Computed values

## CuAl2-type In2Cu [I4/mcm]
DFT (r2SCAN) results
volume: 20 Å³/atom

## SnGe4Si [Imm2], P = 3 GPa
hybrid DFT (HSE06) results
volume: 23 Å³/atom

## Ga2Ti6O [P-3m1]
MACE-MPA-0 (machine-learned potential) results
volume: 15 Å³/atom

## AlB2-type MnB2 [P6/mmm], +0.75% uniaxial strain parallel to [1-100]
DFT-PBEsol results
volume: 7 Å³/atom
measured: unstrained MnB2 (P6/mmm): volume 7.92 Å³/atom (diffraction)

## SnZnSe [P3m1]
hybrid DFT (HSE06) results
volume: 23 Å³/atom

## InNb2C [R3m]
DFT-PBEsol results
volume: 15 Å³/atom

## Li5YF8 [I-4m2]
DFT-PBEsol results
volume: 10 Å³/atom

## PbCdSr2S4 [P2/m]
DFT (LDA) results
volume: 24 Å³/atom

## ordered Si0.5Ge0.5S2 [I41/a]
r2SCAN+D3(BJ) results
volume: 21 Å³/atom

## BiCs2F6 [P-3m1]
DFT-PBEsol results
volume: 20 Å³/atom

## ZnCa2 [I4/mcm]
DFT-PBEsol results
volume: 30 Å³/atom

## IrMo2Nb [Ama2]
MS-PBEl results
volume: 16 Å³/atom

## NaHClBr [Cm], +0.75% (100) biaxial strain
r2SCAN+D3(BJ) results
volume: 25 Å³/atom

## HfSeS [P3m1]
rVV10 results
volume: 24 Å³/atom

## Al2B [P63/mmc]
SCAN+rVV10 results
volume: 15 Å³/atom

## 15R-ZnS [R3m], -4.5% uniaxial strain along [1-100]
PET-OMAD-S (machine-learned potential) results
volume: 19 Å³/atom
measured: unstrained ZnS (15-layer polytype, R3m): volume 19.85 Å³/atom (diffraction)

## Ag2IrMg6 [P-3m1]
DFT (r2SCAN) results
volume: 18 Å³/atom

## ordered Hf0.5Zr0.5SeTe [P-3m1], +0.5% (0001) biaxial strain
optB88-vdW results
volume: 29 Å³/atom

## BaS2 [I4/mcm], +1% (001) biaxial strain
DFT (r2SCAN) results
volume: 28 Å³/atom
measured: unstrained BaS2 (C2/c): volume 29.04 Å³/atom (diffraction)

## YAlPAs [Cc]
TM results
volume: 22 Å³/atom

## Ti3MoCuNi [I4/mmm], +2% biaxial strain in the (110) plane
DFT (r2SCAN) results
volume: 15 Å³/atom

## Ag2CuAl3 [P3m1]
PET-MAD-S 1.6 (machine-learned potential) results
volume: 16 Å³/atom

## 2H-WSe2 [P63/mmc], +2.25% biaxial strain in the (0001) plane
r2SCAN+D3(BJ) results
volume: 21 Å³/atom
measured: unstrained WSe2 (P63/mmc): volume 20.15 Å³/atom (diffraction)

## FeSi-type OsSi
DFT (LDA) results
volume: 13 Å³/atom
measured: volume 13.22 Å³/atom (diffraction)